Calculated properties

* ordered Ge0.5Sn0.5PbC [P3m1, trigonal]: LDA mean density of states in a window of roughly ±0.2 eV centred on EF 0.409 states/eV per atom
* Mn [Im-3m, cubic]: PBEsol (remark: not the ground state) mean density of states in a window of roughly ±0.2 eV centred on EF 2.069 states/eV per atom, avg. Fermi velocity vF 2.666 10⁵ m/s, spin polarisation in the vicinity of the Fermi level 46.53 %, largest local spin magnetic moment μ_spin 0.754 μB; vs measured: Mn (α, I-43m): ordered moment 0.5 μB (for Mn, neutron diffraction)
* HgCu3C [Pm-3m, cubic]: r2SCAN mean density of states in a window of roughly ±0.2 eV centred on EF 0.283 states/eV per atom
* SnAuAg [I4/mmm, tetragonal], +1.5% uniaxial strain along [110]: PBEsol mean density of states in a window of roughly ±0.2 eV centred on EF 0.349 states/eV per atom, σ_uniaxial (tensile > 0) 1.573 GPa
* TaSSe [P-6m2, hexagonal]: rev-vdW-DF2 mean density of states in a window of roughly ±0.2 eV centred on EF 0.788 states/eV per atom
* SrRuO3 [I4/mcm], +1.2% uniaxial strain along [100]: PBEsol mean density of states in a window of roughly ±0.2 eV centred on EF 0.561 states/eV per atom, spin polarisation in the vicinity of the Fermi level -19.88 %, largest local spin magnetic moment μ_spin 1.081 μB, elastic strain energy 0.938 meV atom⁻¹, σ_uniaxial (tensile > 0) 2.221 GPa; vs measured: unstrained SrRuO3 (Pnma): ordered moment 1.4 μB (for Ru, neutron powder diffraction)
* Sn3Ga [Fm-3m, cubic], at 3 GPa: PBEsol mean density of states in a window of roughly ±0.2 eV centred on EF 0.578 states/eV per atom
* ordered W0.5Mo0.5 [Ama2, orthorhombic]: WC (remark: doubtful) mean density of states in a window of roughly ±0.2 eV centred on EF 0.433 states/eV per atom
* gupeiite (Fe3Si): PBEsol (remark: doubtful) mean density of states in a window of roughly ±0.2 eV centred on EF 0.828 states/eV per atom, spin polarisation in the vicinity of the Fermi level 3.68 %
* CuCoAl2 [P4/mmm, tetragonal], +1.6% uniaxial strain along [110]: LDA mean density of states in a window of roughly ±0.2 eV centred on EF 0.513 states/eV per atom, avg. Fermi velocity vF 4.331 10⁵ m/s, elastic strain energy 2.018 meV atom⁻¹, σ_uniaxial (tensile > 0) 3.121 GPa
* fcc Ni, at 6 GPa: PBEsol mean density of states in a window of roughly ±0.2 eV centred on EF 1.583 states/eV per atom, avg. Fermi velocity vF 2.987 10⁵ m/s, spin polarisation in the vicinity of the Fermi level -79.12 %, largest local spin magnetic moment μ_spin 0.655 μB, ħω_p (directional average) 7.486 eV, direction-averaged ρλ 3.795 10⁻¹⁶ Ω m²; vs measured: Ni (Fm-3m): product of resistivity and mean free path 18.3 10⁻¹⁶ Ω m² (film, 295 K, by Fuchs' model, Fuchs-Sondheimer fit of resistivity against thickness); Ni (Fm-3m) at ambient pressure: plasma energy 4.88 eV (Drude fit by eye to infrared optical constants); Ni (fcc, Fm-3m) at ambient pressure: ordered moment 0.6 μB (for Ni, 0 K, neutron diffraction)
* RuCo2Si6 [P-3m1, trigonal]: PBE mean density of states in a window of roughly ±0.2 eV centred on EF 0.369 states/eV per atom